Simulation summary

## Ge4Si(001) (C2/m, #12), d_slab = 5.5 Å, hydrogen termination
PBE results
E_vac − E_CBM: 3.16 eV

## Mg6P3Br2Cl (R32, #155)
PET-OMAD-S+D3(BJ) (machine-learned potential) results
E_form: -0.85 eV atom⁻¹

## YPt2Si2(100) (P4/nmm, #129), 6.3 Å thick
PBEsol results
calculated bandgap energy: 0.00 eV
expt.: bulk YPt2Si2 (P4/nmm): band gap = 0 eV (a metal, no gap)

## Co2BrCl5 (Amm2)
rev-vdW-DF2 results
E_form: -0.75 eV atom⁻¹

## rhombohedral antimony triiodide (R-3, #148)
r²SCAN+rVV10 results
mh* (harmonic average over directions): 1.338 m₀

## Co3Si2(11-20) (P-6m2, #187), 7.5 Å thick
r²SCAN+rVV10 results
remark: doubtful
WF: 5.08 eV

## defect chalcopyrite cadmium thioaluminate (I-4, #82), Au atom occupying a Cd lattice site, on 1 of 5 sublattice sites
AM05 results
net spin magnetic moment per cell: 0.999 Bohr magnetons
maximum spin magnetic moment on a single atom: 0.265 Bohr magnetons

## Ga3AlN4 (P3m1), (11-20) surface, 6.4 Å film
PBEsol results
remark: doubtful: it includes the strain energy of another functional's geometry
surface energy σ: 1.93 J/m^2

## FeCo3(100) (P2/m, #10), 8.4 Å thick
PBEsol results
mean NN distance: 2.382 Å
slab thickness between the outermost nuclei: 7.093 Å
shortest nearest-neighbor distance: 2.341 Å

## cubic Mn3Ga (Fm-3m)
PBE results
remark: not the ground state
net magnetization: 0.82 Bohr magnetons per atom
expt.: Mn3Ga (cubic D0_3, Fm-3m): saturation moment per atom = 0.133 μB (film, 300 K, on V-buffered MgO, possible atomic disorder)

## Ge3N4 (germanium nitride) (I-43d, #220), S atom occupying a N lattice site, on 1 of 16 sublattice sites
PBE results
remark: doubtful
substitution energy E_sub: 2.27 eV

## matlockite-type lanthanum oxychloride(100), 6.1 Å thick
PBEsol results
IP: 5.38 eV

## TiNb2CN2 (Imm2)
PET-MAD-S 1.6 (machine-learned potential) results
V/N: 10.6 Å³/atom

## TaWO4 (P-6m2, #187), vanadium atom occupying a Ta lattice site, on 1 of 4 sublattice sites
rVV10 results
substitution energy E_sub: -0.03 eV

## CdZnTe2 (R3m)
PBEsol results
V/N: 30.7 Å³/atom

## InTe (indium monotelluride) (Fm-3m, #225), (001) surface plane, 18.9 Å thick
revPBE results
surface energy σ: 0.11 J/m^2

## TaWMoP3 (P3m1), (11-20) surface, 6.5 Å film
PBEsol results
surface energy σ: 2.68 J/m^2

## NaCdSb(010) (Pnma, #62), 9.4 Å thick
r2SCAN results
E_vac − E_CBM: 3.21 eV

## Ga4AlPAs4 (P1), neutral As vacancy (site 3 of 4), 30-atom cell
HSE06 results
remark: doubtful: the step to a band edge, which was taken from another method's bands, may not hold here
calculated energy gap between occupied and unoccupied states: 0.000 eV

## SnGeO4 (P21/c, #14)
PBE0@PBE results
calculated bandgap energy: 2.66 eV

## PdSeS(100) (Pca21, #29), 8.5 Å thick
HSE03 results
remark: doubtful: the gap is so narrow that the bands may be crossed or inverted
calculated bandgap energy: 0.12 eV
expt.: bulk PdSeS (alloy, Pbca): band gap = 0.65 eV

## Pb4Se3S (Pm-3m, #221)
SevenNet-0 (machine-learned potential) results
remark: doubtful: the cell and its end members may not have kept one structure
excess enthalpy over a mechanical mixture of Fm-3m PbS and Fm-3m PbSe: 8.360 meV per atom

## Bi2Te2Se (R-3m), sheet, 1 layer
LDA results
calculated Eg^dir: 1.218 eV
expt.: bulk Bi2Te2Se (R-3m): band gap = 0.29 eV (maximum of Bi2Te3-Bi2Se3 solid solutions, near this composition)

## fcc palladium
PBE results
K0: 166 GPa
expt.: bulk modulus = 195.4 GPa (0 K, low-temperature limit)